Simulation summary

Formula & Space group & Case & measured & Method & Remark & Result \\
\hline
cubic TlTcO$_{3}$ & Pm$\bar{3}$m, No. 221 & - & - & r²SCAN & - & calculated density 9.42 g cm⁻³; energy relative to competing phases 117 meV atom⁻¹; atomisation energy per atom 4.63 eV atom⁻¹; density of states at the Fermi level 0.38 per eV per atom \\
tetragonal Fe$_{2}$Co$_{3}$ & I4/mmm, No. 139 & F$_{i}$ center & - & r²SCAN & - & V(host + one F atom) − V(host) 14.0 Å3; Δμ$_{tot}$ of the cell upon incorporation of a single F atom 0.68 μ_B \\
orthorhombic LaRhCu & Pnma, No. 62 & (2 1 0) facet, slab: large & - & BEEF-vdW, on RPBE's structures & - & BEEF-vdW carbon adsorption energy E$_{ads}$ 2.61 eV \\
orthorhombic yttrium orthoborate & Pnma, No. 62 & - & - & r²SCAN & - & net magnetization 0.0 μ_B/atom \\
tetragonal ScPdPt$_{6}$ & P4/mmm, No. 123 & - & - & r²SCAN & - & average volume per atom 15 A^3/atom \\
monoclinic Hf$_{6}$N$_{5}$ & C2/m, No. 12 & (1 0 $\bar{1}$) facet & - & the study of adsorption in BEEF-vdW (on RPBE's structures) & - & BEEF-vdW error estimate for E$_{ads}$(H) 0.14 eV \\
tetragonal ordered Mg$_{0.2}$Cd$_{0.8}$Se & I$\bar{4}$, No. 82 & (2 1 0) facet & - & r2SCAN+rVV10 & - & specific surface energy 0.5 J m⁻² \\
rhombohedral BiScTe$_{3}$ & R3m, No. 160 & - & - & HSE06 & - & theoretical direct band gap 1.44 eV; theoretical E$_{g}$ (with SOC) 0.00 eV \\
orthorhombic Y$_{3}$WO$_{7}$ & C222$_{1}$, No. 20 & (0 1 1) facet & - & r²SCAN & - & VBM depth below vacuum 3.1 eV \\
monoclinic Pd$_{8}$Au$_{3}$ & C2/m, No. 12 & - & - & r²SCAN & - & calculated density 13.93 g cm⁻³; energy relative to competing phases 6 meV atom⁻¹; atomisation energy per atom 3.97 eV atom⁻¹; density of states at the Fermi level 1.14 per eV per atom \\
pyrochlore samarium dititanate & - & - & - & GGA-PBEsol & - & calculated density 6.39 g cm⁻³ \\
rhombohedral Gd$_{3}$YO$_{6}$ & R$\bar{3}$, No. 148 & (12$\bar{3}$2) facet & - & r²SCAN & - & specific surface energy 1.3 J m⁻² \\
Y2Zr3Si4 & P41212 & (112) surface & - & r2SCAN+rVV10 & - & specific surface energy 2.1 J m⁻² \\
orthorhombic HfTiN & Cmmm, No. 65 & (1 0 0) facet & - & r²SCAN & - & specific surface energy 2.2 J m⁻² \\
AuTaO3 & C2/m & - & - & r2SCAN+rVV10 & - & average volume per atom 14 A^3/atom \\
Bi8Ge7TcTe20 & P1 & - & - & r2SCAN+rVV10 & - & calculated density 7.18 g cm⁻³; energy relative to competing phases 93 meV atom⁻¹; atomisation energy per atom 3.05 eV atom⁻¹ \\
cubic Na$_{2}$BaGeO$_{4}$ & P2$_{1}$3, No. 198 & - & - & HSE06 & - & theoretical direct band gap 4.74 eV; theoretical E$_{g}$ (with SOC) 4.72 eV; calculated density 4.14 g cm⁻³; energy relative to competing phases 93 meV atom⁻¹ \\
alpha-tin(II) sulfide & - & - & volume = 24.31 Å³/atom (diffraction) & r2SCAN+rVV10 & - & average volume per atom 25 A^3/atom \\
orthorhombic KSr$_{4}$(BO$_{3}$)$_{3}$ & Ama2, No. 40 & (2 1 1) facet & - & r²SCAN & may be polar & specific surface energy 1.0 J m⁻² \\
ZnGeSbAs & Cc & - & - & the study of doping limits (r2SCAN+rVV10, against HSE06's band edges) & - & upper limit of the Fermi level under n-type doping, measured down from the CBM 0.27 eV; Fermi-level limit for hole doping, measured upward from the top of the valence band -0.45 eV; doping limit (lesser of n-type and p-type) -0.45 eV \\
monoclinic cadmium orthovanadate & P2$_{1}$, No. 4 & - & - & r²SCAN & - & net magnetization 0.0 μ_B/atom \\
CuMg2GaS4 & I-42m & - & - & HSE06 & - & theoretical direct band gap 3.00 eV \\
cubic LiPdGa$_{2}$ & Fm$\bar{3}$m, No. 225 & - & - & r²SCAN & - & K$_{0}$ 100 GPa \\
orthorhombic CuFeIrS$_{4}$ & Imma, No. 74 & - & - & r²SCAN & - & K$_{0}$ 109 GPa \\
triclinic CaZrGeO$_{5}$ & P$\bar{1}$, No. 2 & (1 1 0) facet & - & r²SCAN & with the H2O split & ΔE$_{ads}$(H$_{2}$O) at a metal/metalloid cation site -1.47 eV; adsorption energy difference (H$_{2}$O minus NH$_{3}$) at a metal or metalloid cation site -0.29 eV \\
tetragonal BiZr$_{2}$O$_{2}$ & I4/mmm, No. 139 & - & - & r²SCAN & - & calculated density 8.63 g cm⁻³; energy relative to competing phases 66 meV atom⁻¹; atomisation energy per atom 6.22 eV atom⁻¹; density of states at the Fermi level 0.30 per eV per atom \\
cubic HfOsAs & F$\bar{4}$3m, No. 216 & - & - & r²SCAN & - & average volume per atom 19 A^3/atom \\
rhombohedral Hf$_{4}$AuC$_{2}$N & R$\bar{3}$m, No. 166 & O$_{i}$ center & - & r²SCAN & - & binding energy E$_{b}$ of one inserted O atom 3.30 eV; V(host + one O atom) − V(host) 12.3 Å3; Δμ$_{tot}$ of the cell upon incorporation of a single O atom 0.00 μ_B \\
monoclinic CuBe$_{15}$O$_{16}$ & Cm, No. 8 & (0 1 0) facet & - & r²SCAN & - & specific surface energy 1.4 J m⁻² \\
fresnoite-type K$_{2}$V$_{3}$O$_{8}$ & - & - & ordered moment = 0.72 μB (single crystal, for V, 1.6 K, single-crystal neutron diffraction) & r2SCAN+U & the magnetic order is undecided & maximum on-site magnetic moment 0.66 μ_B; saturation magnetic polarisation J$_{s}$ 0.06 T; magnetic energy difference ΔE = E$_{other}$ − E$_{FM}$ (lowest-energy other order) 0.0 meV per magnetic atom \\
monoclinic GdRuO$_{4}$ & C2/c, No. 15 & - & - & HSE06 & - & theoretical E$_{g}$ 2.2 eV \\
La3Pd4Al4 & Immm & - & - & r²SCAN & - & formation energy of the most stable exchange antisite pair 1.33 eV \\